DFT results

DFT (r2SCAN) run on HfSi (I41/amd) finished: volume per atom = 16.9 A^3/atom; vs experiment: HfSi (Pnma): volume 16.97 Å³/atom (diffraction)
DFT (r2SCAN) run on orthorhombic Hf5ZnB8 (Pmma, orthorhombic) finished: volume per atom = 11.0 A^3/atom